Calculated properties

Cr2MoAu12 [I4/m] was studied in DFT (PBEsol), where its lattice constant a equals 6.413 Å, its lattice constant c equals 12.01 Å, its density equals 17.24 g/cm³ and its mean distance to the nearest neighbour equals 2.808 Å. Within DFT (r2SCAN), orthorhombic TiHf3O8 [Pmmm, No. 47] (under an applied pressure of 1.5 GPa) is found to have a lattice constant a of 3.526 Å, a lattice constant b of 4.972 Å, a lattice constant c of 7.012 Å, a density of 9.610 g/cm³, a mean distance to the nearest neighbour of 2.128 Å and a shortest distance from Ti to its first shell of neighbours of 2.101 Å. In experiments on C30H12O4 (P-1), a = 8.91, b = 9.404, c = 11.968 Å (single crystal, 100 K, synchrotron single-crystal X-ray diffraction, on the paper's own axes). triclinic C30H12O4 [P-1, No. 2] (under an applied pressure of 6 GPa) was studied in rVV10, where its lattice constant a equals 8.416 Å, its lattice constant b equals 9.022 Å, its lattice constant c equals 11.15 Å, its density equals 1.990 g/cm³, its mean distance to the nearest neighbour equals 1.217 Å and its shortest distance from C to its first shell of neighbours equals 1.077 Å. Mg7S2Se2Te3 [R3m] (-1.5% biaxial strain in the (11-20) plane) was studied in hybrid DFT (HSE06), where its lattice constant a equals 4.257 Å, its lattice constant c equals 72.98 Å, its density equals 3.323 g/cm³, its mean distance to the nearest neighbour equals 2.558 Å, its shortest distance from Se to its first shell of neighbours equals 2.553 Å and its longest distance from Se to its first shell of neighbours equals 2.599 Å. Within DFT (r2SCAN), monoclinic Ta2Hf2C3 [C2/m, No. 12] is found to have a lattice constant a of 10.81 Å, a lattice constant b of 3.224 Å, a lattice constant c of 5.484 Å, a density of 13.50 g/cm³, a mean distance to the nearest neighbour of 2.192 Å and a β of the conventional cell of 103.7 °. tetragonal Bi2AgPd9 [P4/mmm, No. 123] (under an applied pressure of 2 GPa) was studied in DFT (r2SCAN), where its lattice constant a equals 4.039 Å, its lattice constant c equals 12.06 Å, its density equals 12.52 g/cm³, its mean distance to the nearest neighbour equals 2.813 Å, its shortest distance from Bi to its first shell of neighbours equals 2.807 Å and its longest distance from Bi to its first shell of neighbours equals 2.943 Å. monoclinic AgRhP2O8 [C2/m, No. 12] was studied in DFT (r2SCAN), where its lattice constant a equals 7.968 Å, its lattice constant b equals 5.208 Å, its lattice constant c equals 6.947 Å, its density equals 4.623 g/cm³, its mean distance to the nearest neighbour equals 1.613 Å and its β of the conventional cell equals 93.11 °. Within r2SCAN+rVV10, monoclinic IrMnO4 [P2/m, No. 10] ((100) in-plane biaxial strain of +1%) (remark: doubtful) is found to have a lattice constant a of 4.588 Å, a lattice constant b of 3.026 Å, a lattice constant c of 5.198 Å, a density of 7.716 g/cm³, a mean distance to the nearest neighbour of 1.940 Å and a shortest distance from Mn to its first shell of neighbours of 1.916 Å. Within hybrid DFT (HSE06), rhombohedral SrRaSTe [R3m, No. 160] is found to have a lattice constant a of 4.674 Å, a lattice constant c of 23.20 Å, a density of 5.372 g/cm³ and a mean distance to the nearest neighbour of 3.231 Å. orthorhombic Cu5Ni [Cmmm, No. 65] was studied in DFT (r2SCAN), where its lattice constant a equals 3.578 Å, its lattice constant b equals 10.62 Å, its lattice constant c equals 3.544 Å, its density equals 9.280 g/cm³, its mean distance to the nearest neighbour equals 2.497 Å and its shortest distance from Ni to its first shell of neighbours equals 2.495 Å. Within DFT (r2SCAN), monoclinic Sn3Ge2 [Cm, No. 8] is found to have a lattice constant a of 10.93 Å, a lattice constant b of 5.446 Å, a lattice constant c of 8.419 Å, a density of 6.922 g/cm³, a mean distance to the nearest neighbour of 2.803 Å and a β of the conventional cell of 106.2 °. Within DFT (r2SCAN), orthorhombic SnInAl2Cu2Sc2 [Cmmm, No. 65] ((100) in-plane biaxial strain of +2.25%) is found to have a lattice constant a of 8.087 Å, a lattice constant b of 8.508 Å, a lattice constant c of 4.245 Å, a density of 5.737 g/cm³, a mean distance to the nearest neighbour of 2.901 Å and a shortest distance from Sc to its first shell of neighbours of 2.932 Å. Within r2SCAN+rVV10, monoclinic PtTiSn2Se8 [P2/m, No. 10] (under an applied pressure of 2 GPa) is found to have a lattice constant a of 6.532 Å, a lattice constant b of 3.720 Å, a lattice constant c of 11.28 Å, a density of 6.736 g/cm³, a mean distance to the nearest neighbour of 2.570 Å and a mean distance from the Sn site to its 6 nearest neighbours of 2.692 Å. Within DFT (r2SCAN), monoclinic Bi3SbS3 [P21/m, No. 11] ((100) in-plane biaxial strain of +2%) is found to have a lattice constant a of 8.717 Å, a lattice constant b of 4.243 Å, a lattice constant c of 12.24 Å, a density of 6.208 g/cm³, a mean distance to the nearest neighbour of 2.709 Å and a shortest distance from Sb to its first shell of neighbours of 2.972 Å. monoclinic Ga2AlIn2P4As [Cm, No. 8] (uniaxial strain ∥ [100]: +2.4%) was studied in hybrid DFT (HSE06), where its lattice constant a equals 21.31 Å, its lattice constant b equals 4.003 Å, its lattice constant c equals 5.641 Å, its density equals 4.273 g/cm³, its mean distance to the nearest neighbour equals 2.425 Å and its shortest distance from In to its first shell of neighbours equals 2.529 Å. Within DFT (PBEsol), monoclinic NiPtCo6 [C2/m, No. 12] is found to have a lattice constant a of 7.891 Å, a lattice constant b of 3.545 Å, a lattice constant c of 7.097 Å, a density of 11.37 g/cm³, a mean distance to the nearest neighbour of 2.428 Å and a β of the conventional cell of 116.6 °. Ta3W13 [Amm2] (-2% uniaxial strain along [010]) was studied in DFT (r2SCAN), where its lattice constant a equals 6.424 Å, its lattice constant b equals 8.852 Å, its lattice constant c equals 9.102 Å, its density equals 18.82 g/cm³, its mean distance to the nearest neighbour equals 2.727 Å and its shortest distance from W to its first shell of neighbours equals 2.714 Å. Within DFT (PBEsol), trigonal Rh3Mn2Sb [P-3m1, No. 164] is found to have a lattice constant a of 4.341 Å, a lattice constant c of 5.359 Å, a density of 10.26 g/cm³, a mean distance to the nearest neighbour of 2.619 Å, a shortest distance from Mn to its first shell of neighbours of 2.600 Å and a longest distance from Mn to its first shell of neighbours of 3.108 Å. When unstrained ZrMo2O8 (phase not stated) is measured, the density is 3.9 g/cm³. monoclinic ZrMo2O8 (zirconium molybdate) [C2/m, No. 12] (uniaxial strain ∥ [001]: +0.8%) was studied in r2SCAN+D3(BJ), where its lattice constant a equals 9.783 Å, its lattice constant b equals 6.010 Å, its lattice constant c equals 5.488 Å, its density equals 4.243 g/cm³, its mean distance to the nearest neighbour equals 1.790 Å and its shortest distance from O to its first shell of neighbours equals 1.717 Å. Within DFT (r2SCAN), orthorhombic AgPt2PdO6 [Cmmm, No. 65] ((001) in-plane biaxial strain of +0.8%) is found to have a lattice constant a of 7.287 Å, a lattice constant b of 10.43 Å, a lattice constant c of 3.111 Å, a density of 9.844 g/cm³, a mean distance to the nearest neighbour of 2.043 Å and a shortest distance from Ag to its first shell of neighbours of 2.317 Å. tetragonal GaAl4N4As [I-4m2, No. 119] (uniaxial strain ∥ [001]: -1.5%) was studied in DFT (r2SCAN), where its lattice constant a equals 3.287 Å, its lattice constant c equals 23.02 Å, its density equals 4.121 g/cm³, its mean distance to the nearest neighbour equals 1.968 Å, its shortest distance from As to its first shell of neighbours equals 2.345 Å and its longest distance from As to its first shell of neighbours equals 2.345 Å. orthorhombic MoW3Nb [Fmm2, No. 42] (under an applied pressure of 4 GPa) was studied in DFT (r2SCAN), where its lattice constant a equals 3.170 Å, its lattice constant b equals 4.487 Å, its lattice constant c equals 22.52 Å, its density equals 15.35 g/cm³, its mean distance to the nearest neighbour equals 2.724 Å and its shortest distance from Mo to its first shell of neighbours equals 2.714 Å. Experiment gives CS2 (phase not stated) at ambient pressure a density of 1.5539 g/cm³ (157.5 K). Within HSE06+D3, tetragonal CS2 (carbon disulphide) [P42/mnm, No. 136] (under an applied pressure of 1.5 GPa) is found to have a lattice constant a of 5.018 Å, a lattice constant c of 5.820 Å, a density of 1.725 g/cm³, a mean distance to the nearest neighbour of 1.538 Å, a shortest distance from C to its first shell of neighbours of 1.538 Å and a longest distance from C to its first shell of neighbours of 1.538 Å. triclinic In12C2P3N [P1, No. 1] ((001) in-plane biaxial strain of +2.4%) was studied in DFT (r2SCAN), where its lattice constant a equals 6.504 Å, its lattice constant b equals 7.620 Å, its lattice constant c equals 8.057 Å, its density equals 6.596 g/cm³, its mean distance to the nearest neighbour equals 2.467 Å and its shortest distance from N to its first shell of neighbours equals 2.368 Å.